First-principles data

crystal	space group	case	experimental value	functional	remark	bulk modulus [GPa]
BiNiY	P6₃/mmc, hexagonal	-	-	HSE06 hybrid DFT	-	86
Au₂Ni₃Y	P6/mmm, hexagonal	-	-	DFT (PBEsol)	-	159
MgRuGa	I4mm	-	-	HISS	-	90
RbNa2CuO2	Pnnm	-	-	DFT (PBEsol)	-	35
B₂Mo	Pmmn, orthorhombic	-	B2Mo (R-3m): bulk modulus = 314 GPa (powder, synchrotron XRD in diamond anvil cell to 24.1 GPa)	HSE06 hybrid DFT	-	311
LaRh₂Zn₃	P6/mmm, hexagonal	-	-	HISS	-	115
ordered Ga₀.₂₅Al₀.₇₅As₀.₅Sb₀.₅	P3m1, trigonal	-	-	DFT (PBEsol)	-	59
Cu₂SnY	Fm3̄m, cubic	-	-	DFT (PBEsol)	-	100
AlTa₂Zn	Amm2, orthorhombic	-	-	PET-MAD-S 1.6 (machine-learned potential)	-	158
ordered EuCuSi₀.₅Ge₀.₅	P6̄m2, hexagonal	-	-	DFT (PBEsol)	-	72
Ag₂CdTe₄Ti	I4̄2m, tetragonal	-	-	DFT (PBEsol)	-	48
V9TiRe2	Cmmm	-	-	DFT (PBEsol)	-	221
TeTi₃	Pm3̄n, cubic	-	-	DFT (PBEsol)	-	129
Ca₂ClP	R3̄m, rhombohedral	-	-	DFT (PBEsol)	-	39
La2AgCu	Fm-3m	-	-	MACE-MPA-0 (machine-learned potential)	-	49
calcite-type CCdO₃	-	at 1.5 GPa	CCdO3 (R-3c) at ambient pressure: bulk modulus = 97 GPa	r2SCAN meta-GGA	-	114
Ti4Ni3Cu	Pmmm	-	-	PET-OMat-S (machine-learned potential)	-	148
Cd₂Pd	P3̄m1, trigonal	-	-	DFT-LDA	-	108
Mg2SiGeAs4	I-4	-	-	SG4	-	60
ordered Sn₀.₃₇₅Ge₀.₂₅Si₀.₃₇₅	P3m1, trigonal	-	-	HISS	-	68
O₄Sc₄Ti	I4/m, tetragonal	-	-	DFT (PBEsol)	-	172
AgSnTi	F4̄3m, cubic	-	-	PET-OMat-S (machine-learned potential)	not the ground state	80
ordered Hg₀.₂₅Zn₀.₇₅S₀.₂₅Se₀.₇₅	Cm, monoclinic	-	-	PET-OMat-S (machine-learned potential)	-	54
Ga₂NiRh₃	P3̄m1, trigonal	-	-	HSE06 hybrid DFT	-	209